r2SCAN0 predicts that cubic mercuric telluride (space group F-43m, #216) has a ΔH_f of -0.31 eV/atom. In the lab, it shows a formation enthalpy of -32.2 kJ/mol (cubic, 298 K). PBE gives monoclinic erbium(III) chloride (space group C2/m, #12) a lattice parameter along the a axis of 6.903 Å, a lattice parameter b of 11.947 Å, a lattice parameter c of 7.196 Å and a beta of 108.19 °. HSE06 predicts that orthorhombic La3LuSe6 (space group Pnnm, #58) (lattice parameters and atomic positions from r2SCAN+rVV10) has a theoretical smallest direct band-gap energy E_g,dir of 1.00 eV. In the lab, it shows a band gap of 1.26 eV (powder, diffuse reflectance). PBE+D3 gives beta-selenium tetrachloride a theoretical electronic band gap of 2.87 eV. r2SCAN+rVV10 predicts that Y3Sc2Al3O12 garnet has a ΔH_f of -3.76 eV/atom. PBE predicts that hexagonal ReB2 (space group P63/mmc) has a longitudinal wave velocity v_l of 7.49 km s⁻¹, a S-wave velocity V_S of 4.67 km s⁻¹ and a T_D of 727 K. When ReB2 (P63/mmc) is measured, the Debye temperature is 738 K (polycrystal, 300 K, from elastic constants, resonant ultrasound spectroscopy). HSE06 gives tetragonal zirconium silicon sulfide (space group P4/nmm, #129) a K_0 of 141 GPa. Experiment gives ZrSiS (P4/nmm) a bulk modulus of 141 GPa (tetragonal PbFCl-type, high-pressure synchrotron XRD). G0W0@HSE06 predicts that anti-La2O3-type Mg3Sb2 (lattice parameters and atomic positions from r2SCAN+rVV10) has a theoretical smallest direct band-gap energy E_g,dir of 2.10 eV. r2SCANh gives 1T-zirconium(IV) sulfide (lattice parameters and atomic positions from r2SCAN+rVV10) a theoretical electronic band gap of 1.73 eV. When ZrS2 (P-3m1) is measured, the band gap is 1.68 eV (n-type). HSE06 gives monoclinic lanthanum oxysulfate (space group C2/c, #15) a theoretical smallest direct band-gap energy E_g,dir of 7.01 eV. In the lab, it shows a band gap of 5.3 eV (monoclinic). optB88-vdW gives rock-salt ytterbium monotelluride a ΔH_f of -1.59 eV/atom. PBE+D3 gives chalcopyrite-type zinc silicon phosphide a single-crystal elastic constant C33 of 141 GPa, a single-crystal elastic constant C44 of 72.7 GPa and a single-crystal elastic constant C66 of 70.8 GPa.